Computed values

hexagonal HfSiC2 (P63mc) by LAK => electron effective mass m* 0.39 m_0
rhombohedral La2ScAlO6 (R-3), (0001) in-plane biaxial strain of +0.8% by BLYP => electron effective mass m* 2.87 m_0
HfZr3S8 (P-4m2) by revPBE => hole effective mass mh* harmonically averaged over directions 0.415 m_0
tetragonal TiNi4As2 (P42/mnm), [110] axis strained uniaxially by +1.5% by DFT-PBEsol => atomic volume 12.6 A^3/atom
orthorhombic VSnS4 (Cmmm), at a pressure of 3 GPa by SCAN => DOS near EF (about ±0.2 eV) 0.253 states/eV per atom, spin polarisation of the electronic states near the Fermi level 68.22 %, maximum local spin moment 1.300 Bohr magnetons
monoclinic BaSrTi2O6 (Pm), +2.4% biaxial strain in (001), no Poisson relaxation by DFT-r2SCAN => computed smallest direct gap 3.010 eV [experiment: BaSrTi2O6 (alloy, Pm-3m): smallest direct gap 3.96 eV (film, optical transmittance)]
monoclinic Cu2ScAlO4 (C2/m) by DFT-PBE => θD from the mean sound velocity 515.7 K
monoclinic Cu4In3GaO8 (P2/m), under uniaxial strain of +3% in the [100] direction, other dimensions fixed by DFT-PBEsol => average nearest-neighbor distance 1.915 Å, min. Ga–1NN distance 2.040 Å, distance from Ga to its farthest first-shell neighbor 2.075 Å
SnSi4C5 (I-4) by DFT-PBE (remark: doubtful) => electron effective mass m* 0.30 m_0
Al8Te2Se5S, 2D slab by LAK => E_vac − E_CBM 3.51 eV
hexagonal PbGe3 (P-6m2) by DFT-PBE => atomic volume 28.4 A^3/atom
nevskite (BiSe) by vdW-DF-C09 => atomic volume 29.7 A^3/atom [experiment: BiSe (Fm-3m): volume 26.87 Å³/atom (diffraction)]
tetragonal YTiSi (P4/nmm) by MACE-MPA-0 (machine-learned potential) => atomic volume 20.3 A^3/atom
rhombohedral ordered Ta1.5Nb1.5Ge (R32) by MACE-MPA-0 (machine-learned potential) => atomic volume 16.9 A^3/atom
monoclinic ordered Ge1.5Sn1.5N4 (Pm) by PET-OMat-S (machine-learned potential) => E_f 0.13 eV per atom
orthorhombic TaCrP (Pnma) by DFT-PBE => atomic volume 13.5 A^3/atom
tetragonal NaLuO2 (I41/amd) by MACE-MPA-0 (machine-learned potential) => minimum optical phonon frequency ω_min at the Γ point (imaginary modes negative) 94.94 cm-1
tetragonal ordered Zr0.5Ti0.5N (P4/mmm), (001) in-plane biaxial strain of +1.2% by DFT-PBE => DOS near EF (about ±0.2 eV) 0.441 states/eV per atom, avg. Fermi velocity vF 6.973 10⁵ m/s, strain energy 4.983 meV atom⁻¹, direction-averaged in-plane stress σip (positive for tension) 6.244 GPa
LuBiAl2O6 (Fm-3m) by PBE0@PBE => computed smallest direct gap 4.732 eV
tetragonal Ba2ZrSnO6 (P4/mmm) by MACE-MPA-0 (machine-learned potential) => atomic volume 15.0 A^3/atom
tetragonal Cr3Mn3Zn2C2 (P-4m2) by revPBE => magnetization M 1.22 Bohr magnetons per atom
LuAuGe (P63mc), +1.5% uniaxial strain along [11-20] by PBEsol+D3(BJ) => atomic volume 18.8 A^3/atom [experiment: unstrained LuAuGe (P63mc): volume 19.68 Å³/atom (diffraction)]
La2ScAl3O9 (Cmmm) by SevenNet-0 (machine-learned potential) => atomic volume 10.6 A^3/atom
hexagonal Li3P (P63/mmc) by PET-OMat-S (machine-learned potential) => single-crystal elastic constant C44 24.93 GPa
trigonal PtMoSe3Te (P3m1) by rev-vdW-DF2 => D_calc 8.173 g/cm³, average nearest-neighbor distance 2.590 Å, a-axis lattice constant 3.488 Å, cell parameter along the c axis 12.64 Å, average of the 6 shortest interatomic distances from the Pt site 2.555 Å
Zn2SSe (P3m1) by DFT-r2SCAN => atomic volume 21.1 A^3/atom
cubic HfZr2In (Fm-3m) by PET-OMat-S (machine-learned potential) => E_f -0.05 eV per atom
tetragonal ScTaO4 (P-4m2), at a pressure of 4 GPa by DFT (LDA) => a-axis lattice constant 3.446 Å, cell parameter along the c axis 5.033 Å, D_calc 8.052 g/cm³, average nearest-neighbor distance 2.005 Å, min. Sc–1NN distance 2.037 Å, distance from Sc to its farthest first-shell neighbor 2.037 Å
PbIrPAs (P3m1), +2% biaxial strain in the (0001) plane by DFT-PBEsol => computed energy gap 0.00 eV
SnGe2SiO8 (C2), +3% biaxial strain in the (100) plane by HSE06@PBE => computed smallest direct gap 4.752 eV
tetragonal RuCoTiSi6 (I4mm) by DFT-PBE => D_calc 4.721 g/cm³, average nearest-neighbor distance 2.413 Å, a-axis lattice constant 3.575 Å, cell parameter along the c axis 20.72 Å, average of the 8 shortest interatomic distances from the Ti site 2.637 Å
LaFeO3 (Imma) by TPSS => magnetization M 0.60 Bohr magnetons per atom [experiment: LaFeO3 (orthorhombic perovskite, Pnma): saturation moment per atom 0.0088 μB (single crystal, in a saturating field, weak ferromagnetic moment of canted antiferromagnet)]